Calculated properties

As2Se3 in C2/m, +4.5% biaxial strain in the (100) plane, other dimensions held by HSE06@PBE → computed lowest direct bandgap 0.982 eV [experiment: unstrained As2Se3 (phase not stated): smallest direct gap = 2.0 eV (single crystal, 300 K, optical absorption)]
tetragonal LiBSiO₄ in I4̄, tetragonal by GGA-PBEsol → total (electronic + ionic) dielectric constant 6.1
monoclinic V₂CrTa₃C₆ (vanadium chromium tantalum carbide) in C2/m, monoclinic by GGA-PBE → N(E) within ~0.4 eV of EF 0.451 states/eV per atom, spin polarization P close to the Fermi level 11.49 %, maximum local spin moment 1.546 μB
monoclinic Ru₃Sb₄ (ruthenium antimonide) in C2/m, monoclinic by PET-OMAD-S (machine-learned potential) (remark: without LO-TO splitting) → highest phonon wavenumber at q = 0 (without LO–TO splitting) 236 1/cm
cubic KMnF₃ by DFT-LDA (remark: not the ground state) → net magnetic moment μ 1.00 μ_B/atom
orthorhombic GeSiO₄ in Cmmm, orthorhombic by GGA-PBEsol → atomic volume 8.6 Å^3/atom
cubic EuPdCdIn intermetallic in F4̄3m, cubic by MACE-MPA-0 (machine-learned potential) → lowest zone-center optical phonon frequency (negative if imaginary) 42.19 1/cm
AuGaSSe in Cm by PBE+D3(BJ) (remark: doubtful) → N(E) within ~0.2 eV of EF 0.218 states/eV per atom
monoclinic SnZn₂CdO₄ (tin zinc cadmium oxide) in Pm, monoclinic by SevenNet-0 (machine-learned potential) → GH 20.97 GPa, Hill Young's modulus EH 57.37 GPa, Poisson's ratio νH in the Hill approximation 0.368, vL (polycrystal) 4.035 km/s, isotropic aggregate VS 1.844 km/s, Debye temperature from elastic wave velocities 254.7 K
trigonal ScGa₄AlN₆ (scandium gallium aluminum nitride) in P3m1, trigonal by PET-MAD-S 1.6 (machine-learned potential) → atomic volume 11.7 Å^3/atom
BaCaFeNbO6 in F-43m by HSE06 hybrid DFT (remark: not the ground state) → maximum local spin moment 4.080 μB
rhombohedral BeSiAs₂ in R3m, rhombohedral by GGA-PBE → mass per unit volume 4.005 g cm⁻³, avg. NN distance rNN 2.288 angstrom, a-axis length 3.802 angstrom, lattice constant c 18.57 angstrom, mean Si-site bond distance (CN = 4) 2.409 angstrom
monoclinic Ti₇CoSi₈ (titanium cobalt silicide) in Pm, monoclinic by MACE-MPA-0 (machine-learned potential) → lowest zone-center optical phonon frequency (negative if imaginary) 92.46 1/cm
orthorhombic Ti₃Mn₃InSb (titanium manganese indium antimonide) in Amm2, orthorhombic, +2.4% biaxial strain in the (001) plane by GGA-PBEsol (remark: doubtful) → N(E) within ~0.2 eV of EF 0.852 states/eV per atom, spin polarization P close to the Fermi level -11.92 %, maximum local spin moment 2.577 μB, strain energy 10.66 meV per atom, half-trace of the in-plane stress tensor (compression negative) 4.708 GPa
monoclinic PdPt₃Te₄ (palladium platinum telluride) in Cm, monoclinic, +1% biaxial strain in the (010) plane by PBE+D3(BJ) → longest Pd bond length in the first coordination shell 2.722 angstrom, out-of-plane strain normal to (010) -0.963 %
rhombohedral SnSi₄C₃Ge₂ in R3m, rhombohedral by PET-MAD-S 1.6 (machine-learned potential) → bulk modulus B 122 GPa
tetragonal LiZnPS₄ in I4̄, tetragonal, at 0.5 GPa by GGA-PBE → c33 45.59 GPa, c44 22.80 GPa, Poisson's ratio νH in the Hill approximation 0.289, vL (polycrystal) 4.557 km/s, isotropic aggregate VS 2.484 km/s, Debye temperature from elastic wave velocities 296.1 K
monoclinic Ru₅GeSi₂ in P2/m, monoclinic, -2% biaxial strain in the (100) plane by MACE-MPA-0 (machine-learned potential) → atomic volume 13.3 Å^3/atom
tetragonal Zr₅CrSb₉ (zirconium chromium antimonide) in P4/n, tetragonal by GGA-PBE → maximum local spin moment 3.220 μB
hexagonal Al₆SiGe in P6̄m2, hexagonal by LAK (remark: doubtful: the k-mesh, or the interpolation on it, may be too coarse) → N(E) within ~0.2 eV of EF 0.433 states/eV per atom
monoclinic MoCrBi₄ intermetallic in C2, monoclinic, +1% uniaxial strain along [001] by GGA-PBEsol → a-axis length 12.53 angstrom, unit cell dimension b 6.710 angstrom, lattice constant c 9.546 angstrom, mass per unit volume 10.73 g cm⁻³, avg. NN distance rNN 2.792 angstrom, minimum distance from Mo to its nearest neighbors 2.777 angstrom
1T-PtSe₂ by vdW-DF-C09 → c13 47.10 GPa, c33 48.16 GPa, c44 36.12 GPa, Poisson's ratio νH in the Hill approximation 0.278 [experiment: PtSe2 (layered, P-3m1): C33 = 31.8 GPa (film, low-frequency Raman and coherent phonon spectroscopy)]
orthorhombic Rh₃Pt intermetallic in Imm2, orthorhombic by PET-MAD-S 1.6 (machine-learned potential) → ΔEf 0.00 eV/atom
tetragonal Nb₂RuCo intermetallic in P4/mmm, tetragonal by optB86b-vdW (remark: not the ground state) → N(E) within ~0.2 eV of EF 1.115 states/eV per atom, Fermi-surface average of vF 2.779 10⁵ m/s, spin polarization P close to the Fermi level -8.62 %, maximum local spin moment 1.208 μB
tetragonal ReMoO₆ (rhenium molybdenum oxide) in P4/mmm, tetragonal, at 7.5 GPa by GGA-PBE → computed VBM–CBM gap 0.00 eV
tetragonal KLaHf₂S₆ (potassium lanthanum hafnium sulfide) in P4/mmm, tetragonal by r2SCAN meta-GGA → ΔEf -1.88 eV/atom
HfSTe in P-3m1 by PBE+D3(BJ) → ΔEf -1.09 eV/atom
CdI₂ (cadmium iodide), two-dimensional (2D) nanosheet, -2% biaxial strain in its plane by GLLB-SC → orientationally averaged effective hole mass (harmonic average) 0.740 m_e
NaLiSiH6 in F-43m, -0.5% uniaxial strain along [111] by PET-OMAD-S (machine-learned potential) (remark: without LO-TO splitting) → highest phonon wavenumber at q = 0 (without LO–TO splitting) 1868 1/cm
orthorhombic Ti₃MoN₂ (titanium molybdenum nitride) in Imm2, orthorhombic, +1.5% uniaxial strain along [010] by r2SCAN meta-GGA → a-axis length 4.128 angstrom, unit cell dimension b 4.242 angstrom, lattice constant c 8.608 angstrom, mass per unit volume 5.895 g cm⁻³, avg. NN distance rNN 2.026 angstrom, minimum distance from N to its nearest neighbors 1.979 angstrom
spinel MgIn₂O₄ in Fd3̄m, cubic by HSE06@PBE → computed VBM–CBM gap 3.46 eV
trigonal SnGeS₃Se in P3m1, trigonal by PET-MAD-S 1.6+D3(BJ) (machine-learned potential) → ΔEf -0.39 eV/atom